First-principles data

| crystal | symmetry | case | theory | remark | result | experiment |
|---|---|---|---|---|---|---|
| InSb-I | - | - | r²SCAN+D3(BJ) | - | atomic volume 34.7 Å3/atom | volume 34.12 Å³/atom (diffraction) |
| L12 Pd3Sn | Pm-3m | +0.5% uniaxial strain along [111] | PBEsol | - | lowest optical-branch frequency at the BZ center (negative for an imaginary mode) 110.8 cm-1 | - |
| orthorhombic ZnGeN2 | Pna21 | -1.5% biaxial strain in the (001) plane | PBEsol | - | a-axis length 5.362 angstrom; lattice constant b 6.313 angstrom; lattice constant c 5.227 angstrom; volumetric mass density 6.232 g/cm3; average nearest-neighbor distance ⟨dNN⟩ 1.885 angstrom; shortest Ge–X distance (X in the first shell) 1.846 angstrom | ZnGeN2 (ordered orthorhombic, wurtzite-derived, Pna21): a = 6.45, b = 5.462, c = 5.193 Å (powder X-ray diffraction, on the paper's own axes) |
| trigonal In4GaAlAs6 | #156 | - | RPBE | doubtful: it includes the strain energy of another functional's geometry | formation energy per atom -0.26 eV/atom | - |
| tetragonal TaMo2 | #139 | in the WMo2 lattice | r²SCAN | - | DOS near EF (about ±0.2 eV) 0.389 states/eV per atom | - |
| L12-ordered Fe3Au | - | - | r²SCAN | - | atomic volume 13.5 Å3/atom | - |
| hexagonal Cr4ZnGeC2 | #187 | - | LDA | - | DOS near EF (about ±0.2 eV) 0.822 states/eV per atom | - |
| orthorhombic Ni3Sn2 | #62 | under biaxial strain of +2% in the (001) plane, other dimensions fixed | PBEsol | - | DOS near EF (about ±0.4 eV) 0.574 states/eV per atom; elastic strain energy 12.39 meV/atom; mean in-plane stress (negative in compression) 6.362 GPa | - |
| α-B6O | - | uniaxial strain ∥ [1-100]: +1.6% | PBEsol | without LO-TO splitting | maximum zone-center phonon frequency (no LO-TO splitting) 1139 cm-1 | - |
| TaZr2N3 | I4/mmm | +3% uniaxial strain along [100] | r²SCAN | - | computed band gap 0.00 eV | - |
| LuTaPtZn | P4mm | on the lattice of ScTaPtZn | PW91 | - | DOS near EF (about ±0.2 eV) 0.664 states/eV per atom; average electron speed at the Fermi level 3.888 10⁵ m/s | - |
| dhcp Al | P63/mmc | started as P63/mmc | MACE-MPA-0 (machine-learned potential) | - | atomic volume 16.5 Å3/atom | Al (Fm-3m): volume 16.41 Å³/atom (diffraction) |
| monoclinic MoW3S6Se2 | #8 | - | PBE+D3(BJ) | - | shortest S–X distance (X in the first shell) 2.395 angstrom; longest S bond length in the first coordination shell 2.414 angstrom | - |
| hcp Au | P63/mmc | - | PET-OMAD-S (machine-learned potential) | - | Debye temperature from elastic wave velocities 153.1 K | Au (phase not stated): Debye temperature 165 K (low temperature limit) |
| rutile-type SiO2 | - | - | GW (G₀W₀@LDA) | - | computed band gap 8.27 eV | optical gap 8.75 eV (single crystal, 290 K, optical absorption threshold) |
| monoclinic Al4PAsSb2 | #8 | ε_biax = -1% in the (100) plane | PBEsol | without LO-TO splitting | maximum zone-center phonon frequency (no LO-TO splitting) 411 cm-1 | - |